First-principles data

Crystal, Symmetry, System, Functional, Remark, Computed band gap [eV], observed
Cs2HfO3, Cmce, -, DD-RSH-CAM, -, 6.72, -
Ta4MoSe10, "R3m, #160", -, SG4, -, 0.00, -
AgAlS2, "P3m1, #156", +0.5% uniaxial strain along [11-20], WC, -, 1.67, "unstrained AgAlS2 (chalcopyrite, I-42d): band gap = 3.13 eV"
Zr5N4, I4/m, -, SCAN+rVV10, -, 0.00, -
PdAg2Se, Cmcm, -, MN15-L, -, 0.00, -
Ba2IrO4, "I4/mmm, #139", +2% biaxial strain in the (001) plane, r2SCAN+SOC, -, 0.00, "Ba2IrO4 (I4/mmm): band gap = 0.11 eV (film, 295 K, optical absorption edge)"
Na2ThP2, P-3m1, -, r2SCAN+SOC, -, 1.72, -
YSc4Ir5, P4/mmm, -, PBEsol, -, 0.00, -
AlGaN2, P-3m1, -, MN15, -, 5.32, -
MgTiPd4, "Cmmm, #65", on the lattice of MgTiAu4, LDA, -, 0.00, -
Cd2Hg3Se5, I-4m2, -, HSE06, -, 0.42, -
ZnO2, Pa-3, +1% uniaxial strain along [110], HSE06, -, 4.35, "ZnO2 (Pa-3): band gap = 4.6 eV (nanostructure, optical absorption)"
MgGe2O5, "P-1, #2", -, HSE06, -, 4.63, -
CaMgAsO4F, "C2/c, #15", -, optB86b-vdW, -, 4.35, -
Co8Ru, "I4/mmm, #139", -, PBEsol+DMFT, -, 0.00, -
MoPt2-type VPt2, "Immm, #71", -, PBEsol, -, 0.00, -
CaAg2SnS4, "I222, #23", -, AM05, doubtful: the gap is so narrow that the bands may be crossed or inverted, 0.14, -
LaRuVSi2, "I-4m2, #119", -, r2SCAN, -, 0.00, -
CsBiTe2, "R3m, #160", -, PBEsol, -, 1.04, -
CsSr2BiO5, "Immm, #71", -, HSE06, -, 2.86, -
HPC-Bi2O3, -, -, HSE06, -, 2.38, Bi2O3 (tetragonal): band gap = 2.78 eV
Cu4Se3, "I41/amd, #141", -, WC, -, 0.00, -
Pd7Au, "Fm-3m, #225", -, LDA, -, 0.00, -
MgGe2Sn2O5, Cm, -, HSE06, -, 2.27, -
Mg2Y3Al, "P-3m1, #164", on the lattice of Mg2Y3In, MGGAC, -, 0.00, -
Rb2LiAgBr2Cl2, "Pmm2, #25", -, LDA, -, 2.03, -
stannite Cu2HgSiTe4, "I-42m, #121", at 1 GPa, HSE06, -, 0.92, -
NiAu2Sn4, "R-3m, #166", on the lattice of PdAu2Sn4, HSE12s, -, 0.00, -
Ga2Al8P4Sb5As, "C2, #5", -1% biaxial strain in the (001) plane, M06, -, 1.92, -
Co2PtPd, "P4/mmm, #123", -0.5% uniaxial strain along [001], PBEsol, -, 0.00, -
stannite-type Cu2CdSnTe4, -, -, HSE06, -, 0.67, -
MgBeZn4S6, Cm, "+2% uniaxial strain along [100], other dimensions held", HSE06, -, 3.74, -